Simulation summary

Within r²SCAN, FeY4Sb (C2/c) is found to have a largest spin magnetic moment in an atom-centered sphere of 2.54 μB.
Within r²SCAN, SnRhFeHf (F-43m) is found to have a largest spin magnetic moment in an atom-centered sphere of 2.10 μB.
Within r²SCAN+U+rVV10, MnBa2I6 (P21/c) is found to have a largest spin magnetic moment in an atom-centered sphere of 4.61 μB, an average spin splitting in the highest 1 eV of occupied states of 0.017 eV, a mean spin splitting ⟨ΔEs⟩ of the empty bands (lowest 1 eV) of 0.015 eV and an energy difference E_non-AM − EAM between the most stable non-altermagnetic and altermagnetic orders of 0.3 meV per magnetic atom.
Within r²SCAN+U, Mn2MgO4 (I41/a) is found to have a largest spin magnetic moment in an atom-centered sphere of 3.33 μB, an average spin splitting in the highest 1 eV of occupied states of 0.175 eV, a mean spin splitting ⟨ΔEs⟩ of the empty bands (lowest 1 eV) of 0.11 eV and an energy difference E_non-AM − EAM between the most stable non-altermagnetic and altermagnetic orders of 0.7 meV per magnetic atom.
Cs2Pd2UTe4 (C2/m) was studied in r²SCAN+rVV10, where its largest spin magnetic moment in an atom-centered sphere equals 2.06 μB.
Within r²SCAN+U, CrIn2F6 (P-1) is found to have a largest spin magnetic moment in an atom-centered sphere of 3.07 μB.
Ru2Lu5O12 (C2/m) was studied in r²SCAN, where its largest spin magnetic moment in an atom-centered sphere equals 0.80 μB.
Within r²SCAN+U+rVV10, Fe2TlCsCl6 (C2/c) is found to have a largest spin magnetic moment in an atom-centered sphere of 3.47 μB and an energy difference E_non-AM − EAM between the most stable non-altermagnetic and altermagnetic orders of -0.4 meV per magnetic atom.
Within r²SCAN+U, CoCmO3 (R-3c) is found to have a largest spin magnetic moment in an atom-centered sphere of 6.39 μB.
CoTi4Sb2 (I4/mcm) was studied in r²SCAN, where its largest spin magnetic moment in an atom-centered sphere equals 0.35 μB.
CrScSr2AsO3 (P4/nmm) was studied in r²SCAN, where its largest spin magnetic moment in an atom-centered sphere equals 3.11 μB.
CoVNb (Imma) was studied in r²SCAN, where its largest spin magnetic moment in an atom-centered sphere equals 0.79 μB, its average spin splitting in the highest 1 eV of occupied states equals 0.064 eV, its mean spin splitting ⟨ΔEs⟩ of the empty bands (lowest 1 eV) equals 0.094 eV and its maximum spin polarisation of the current equals 7 %.
Rb2CmTe3O12 (C2/m) was studied in r²SCAN, where its largest spin magnetic moment in an atom-centered sphere equals 5.58 μB.
Within r²SCAN+rVV10, PuHBrCl (R3m) is found to have a largest spin magnetic moment in an atom-centered sphere of 4.28 μB.
Within r²SCAN, SnFe3Mg2 (R-3m) is found to have a largest spin magnetic moment in an atom-centered sphere of 2.75 μB.
Gd2Mo3O12 (P-421m) was studied in r²SCAN, where its largest spin magnetic moment in an atom-centered sphere equals 6.86 μB, its average spin splitting in the highest 1 eV of occupied states equals 0.004 eV and its mean spin splitting ⟨ΔEs⟩ of the empty bands (lowest 1 eV) equals 0.003 eV.
Within r²SCAN, Ti5Pt (Cmmm) is found to have a largest spin magnetic moment in an atom-centered sphere of 1.03 μB.
WK2Br6 (I4/m) was studied in r²SCAN+U+rVV10, where its largest spin magnetic moment in an atom-centered sphere equals 1.40 μB.
CoIrPt2 (R3m) was studied in r²SCAN, where its largest spin magnetic moment in an atom-centered sphere equals 2.18 μB.
MnSn3P4O16 (Pm) was studied in r²SCAN+U, where its largest spin magnetic moment in an atom-centered sphere equals 4.22 μB.
Within r²SCAN, Pt2NiCr (I4/mmm) is found to have a largest spin magnetic moment in an atom-centered sphere of 2.96 μB.
MnGe2F6 (C2/c) was studied in r²SCAN+U+rVV10, where its largest spin magnetic moment in an atom-centered sphere equals 4.25 μB.
CrZrAs2 (P-3m1) was studied in r²SCAN, where its largest spin magnetic moment in an atom-centered sphere equals 3.01 μB.
Within r²SCAN+U, Mn4Ca4O11 (P21) is found to have a largest spin magnetic moment in an atom-centered sphere of 3.11 μB, an average spin splitting in the highest 1 eV of occupied states of 0.013 eV and a mean spin splitting ⟨ΔEs⟩ of the empty bands (lowest 1 eV) of 0.019 eV.
Within r²SCAN, SnSc8 (I4/mmm) is found to have a largest spin magnetic moment in an atom-centered sphere of 0.43 μB and an energy difference E_non-AM − EAM between the most stable non-altermagnetic and altermagnetic orders of -25 meV per magnetic atom.
liebenbergite (Ni2SiO4) was studied in r²SCAN+U, where its largest spin magnetic moment in an atom-centered sphere equals 1.72 μB and its energy difference E_non-AM − EAM between the most stable non-altermagnetic and altermagnetic orders equals -0.9 meV per magnetic atom. In experiments on it, the ordered moment is 2.08 μB (for Ni, the larger of two sites' moments, at 2 K, by neutron diffraction, on a powder).
Within r²SCAN, AlCeH6 (R-3m) is found to have a largest spin magnetic moment in an atom-centered sphere of 0.94 μB.
Rh4MnSr2Ge3 (P-4m2) was studied in r²SCAN, where its largest spin magnetic moment in an atom-centered sphere equals 3.83 μB.
Rh3AlSr8O16 (I-42m) was studied in r²SCAN, where its largest spin magnetic moment in an atom-centered sphere equals 0.78 μB.
Within r²SCAN+U, MgCuO2 (I41/amd) is found to have a largest spin magnetic moment in an atom-centered sphere of 0.69 μB, an average spin splitting in the highest 1 eV of occupied states of 0.057 eV, a mean spin splitting ⟨ΔEs⟩ of the empty bands (lowest 1 eV) of 0.036 eV and an energy difference E_non-AM − EAM between the most stable non-altermagnetic and altermagnetic orders of 2.4 meV per magnetic atom.
Gd2BO3F3 (P21/c) was studied in r²SCAN, where its largest spin magnetic moment in an atom-centered sphere equals 6.89 μB, its average spin splitting in the highest 1 eV of occupied states equals 0.008 eV, its mean spin splitting ⟨ΔEs⟩ of the empty bands (lowest 1 eV) equals 0.00 eV and its energy difference E_non-AM − EAM between the most stable non-altermagnetic and altermagnetic orders equals 0.0 meV per magnetic atom.
Within r²SCAN+U, quadruple perovskite Fe4Cu3YO12 (Im-3) is found to have a largest spin magnetic moment in an atom-centered sphere of 3.90 μB and an energy difference E_non-AM − EAM between the most stable non-altermagnetic and altermagnetic orders of -58 meV per magnetic atom.